Calculated properties

Task: estimate the r2SCAN result for lanthanum rhodium telluride (La6RhTe2) (P31m, #157).
Answer: cell parameter a 8.862 angstrom and c lattice constant 4.079 angstrom

Q: What does HSE06 give for In2Ga3BAs6 (Pm, #6) (remark: doubtful: it includes the strain energy of another functional's geometry)?
A: The alloy formation enthalpy from the Pm parent compounds In5BAs6 and Ga5BAs6 is 18.35 meV/atom.

Measurements on MnBiS2Br (C2/m) find a = 12.767, b = 3.947, c = 9.574 Å (on the paper's own axes).
Task: estimate the HSE06 result for MnBiS2Br (C2/m, #12) (remark: not the ground state).
Answer: cell parameter a 12.80 angstrom, cell parameter along the b axis 3.937 angstrom, c lattice constant 9.592 angstrom, density 5.610 g/cm³, nearest-neighbor distance averaged over all atoms 2.593 angstrom and conventional-cell β 91.67 °

Task: estimate the HSE06 result for the (001) facet of strontium yttrium silver selenide (SrYAgSe3) (P2_1/m, #11) (8.9 Å film).
Answer: calculated band-gap energy 2.36 eV

Q: What does LDA give for the (10-10) surface of Sc3NiAl3Si2 (P-62m) (22.7 Å film) (remark: doubtful: it includes the strain energy of another functional's geometry)?
A: The surface formation energy is 1.65 J m-2.

Q: What does optB88-vdW give for the (100) facet of calcium titanium fluoride (CaTiF6) (C2/m, #12) (8.2 Å film)?
A: The electron affinity χ is 4.90 eV.

Task: estimate the LDA result for the (10-10) facet of WNi2 intermetallic (P6/mmm, #191) (7.0 Å film) (remark: doubtful: it includes the strain energy of another functional's geometry).
Answer: surface formation energy 3.28 J m-2

Task: estimate the HISS result for Y3Ir2In4 (P-6).
Answer: D(E) averaged from about 0.4 eV below to about 0.4 eV above EF 0.426 states/eV per atom, GH 41.04 GPa, VRH Young's modulus 107.9 GPa, single-crystal elastic constant C11 152.2 GPa, single-crystal elastic constant C12 56.89 GPa and single-crystal elastic constant C13 87.51 GPa

Task: estimate the PBEsol result for La5Ag4Cu intermetallic (P4/mmm, #123).
Answer: single-crystal elastic constant C33 69.10 GPa, single-crystal elastic constant C44 24.14 GPa, polycrystalline Poisson's ratio ν (Hill average) 0.373, longitudinal wave speed cL in a polycrystal 3.210 km s⁻¹, transverse sound velocity vt of the polycrystalline aggregate 1.446 km s⁻¹ and Debye temperature from elastic wave velocities 164.6 K

Q: What does PBEsol give for the (11-20) facet of Co2AuCu3Sn6 intermetallic (P312, #149) (7.0 Å film)?
A: The work function Φ is 4.21 eV.

Task: estimate the PBEsol result for Mg2Cd2Hg4Te3Se5 (I4mm, #107).
Answer: volume 24.1 Å^3/atom

Q: What does r2SCAN give for the BaAgAsTe3(110) surface (P2_1/m, #11) (3.9 Å film)?
A: The electron affinity χ is 3.57 eV.